Calculated properties

Q: What does PET-OMat-S (machine-learned potential) give for Al3Ga2ScN6 in C2/m?
A: The polycrystalline shear modulus in the Voigt-Reuss-Hill approximation is 150.9 GPa, the Young's modulus E in the Hill approximation is 368.1 GPa, the highest phonon frequency at q = 0 for the cell used in the calculation is 690.7 1/cm and the mixing enthalpy with respect to R-3m ScAlN2 and R-3m GaAlN2 is 3.644 meV/atom.

Q: What does LDA give for AlRhTh in P-62m (remark: doubtful: it includes the strain energy of another functional's geometry)?
A: The E_f is -0.88 eV atom⁻¹.

Q: What does r2SCAN+SOC give for Se substituting for N (site 4 of 6) in HfZr4TiN6 in Cm (16.7% Se)?
A: The electronic density of states near the Fermi level (within about 0.4 eV) is 0.372 states/eV per atom.

Q: What does GFN1-xTB (tight binding) give for Sn2Si3Ge5C10 in C2?
A: The bulk modulus K is 176 GPa.

Q: What does PBE give for the (10-10) surface of CdZnS2 in P63mc (6.9 Å film)?
A: The specific surface energy is 0.37 J/m^2.

Q: What does PBE+D3(BJ) give for a freestanding sheet of SnTa2Se6 in C2/m (2L)?
A: The E_vac − EF is 5.16 eV.

Task: estimate the LDA result for a (001) thin film of CaGe (film thickness ~8 Å).
Answer: calculated E_gap 0.00 eV

Task: estimate the PBEsol result for platinum at the copper position in Al3CuCo in P3m1 (1 out of 6).
Answer: electronic density of states near the Fermi level (within about 0.4 eV) 0.337 states/eV per atom

Task: estimate the PBE result for tantalum at the titanium position in TiFe2BaO6 in R3 (1 out of 4).
Answer: energy of substitution -0.05 eV

Experimentally, Co (Fm-3m) has a Debye temperature of 410 K (cubic). Experimentally, Co (P63/mmc) has a longitudinal speed of sound of 5.73 km/s (polycrystal) and a transverse speed of sound of 3.049 km/s (298 K).
Q: What does PET-OMat-S (machine-learned potential) give for β-cobalt?
A: The polycrystalline longitudinal sound velocity is 5.757 km/s, the transverse wave speed cT in a polycrystalline solid is 3.287 km/s and the θD from the mean sound velocity is 491.0 K.

Q: What does LDA give for the (1 0 0) face of Li3PS4 (lithium thiophosphate) in I-42m (14.0 Å slab)?
A: The conduction band minimum below the vacuum level is 3.76 eV.

Q: What does PBE give for Mo4Ta in R-3m?
A: The calculated E_gap is 0.00 eV.

Q: What does PBEsol give for a neutral W-on-Mo antisite (site 1 of 2) in W2Mo3N5 in P-6m2 (40-atom cell)?
A: The mean outward displacement of first-shell atoms from the defect site is -0.017 Å and the maximum change in position of a host atom is 0.018 Å.

Task: estimate the vdW-DF-cx result for Si2CGe in Pmc2_1.
Answer: electronic density of states near the Fermi level (within about 0.4 eV) 0.091 states/eV per atom

Q: What does SCAN give for the (010) surface of In3GaN4 in Cm (5.2 Å film)?
A: The conduction band minimum below the vacuum level is 4.80 eV.

Task: estimate the PBEsol result for a (110) thin film of MgO (magnesium oxide) (film thickness ~12 Å).
Answer: conduction band minimum below the vacuum level 2.52 eV

Task: estimate the PBE result for In3Sb2As in Cmc2_1 (remark: doubtful: it includes the strain energy of another functional's geometry).
Answer: E_f -0.15 eV atom⁻¹

When undoped TiO2 (anatase, I41/amd) is measured, the band gap is 3.2 eV (bulk).
Task: estimate the PBEsol result for a neutral vacancy on the titanium sublattice in TiO2 (titanium dioxide) in P3_121 (27-atom supercell).
Answer: calculated maximum bandgap in the neighbourhood of the Fermi energy 2.038 eV and calculated HOMO-LUMO gap 0.250 eV

Q: What does PBE+D4 give for the (11-20) surface of CsRbI2 in R-3m (13.5 Å film)?
A: The conduction band minimum below the vacuum level is 1.78 eV.

Q: What does HSE06 give for ZnSiN2 in R3m?
A: The calculated maximum bandgap in the neighbourhood of the Fermi energy is 1.841 eV and the calculated HOMO-LUMO gap is 1.841 eV.

In experiments on CuO (C2/c), the work function is 5.34 eV (photoemission).
Task: estimate the r2SCAN result for the (101) surface of CuO in P42/mmc (5.0 Å film).
Answer: E_vac − EF 5.61 eV

Experiment gives bulk SiO2 (α-quartz, P3121) a band gap of 8.9 eV.
Task: estimate the LDA result for the (0001) face of quartz (silica) in P3_221 (5.5 Å slab).
Answer: calculated E_gap 3.67 eV

Q: What does rev-vdW-DF2 give for a neutral tin antisite on the bismuth site in BiSnSbTe4 in R3m (28-atom supercell)?
A: The mean outward displacement of first-shell atoms from the defect site is -0.006 Å and the maximum change in position of a host atom is 0.119 Å.

Q: What does PET-MAD-S 1.6 (machine-learned potential) give for Bi substituting for Te in Mg3Cu2As2Te in P4/mmm (1 in 4)?
A: The energy of substitution is 1.66 eV.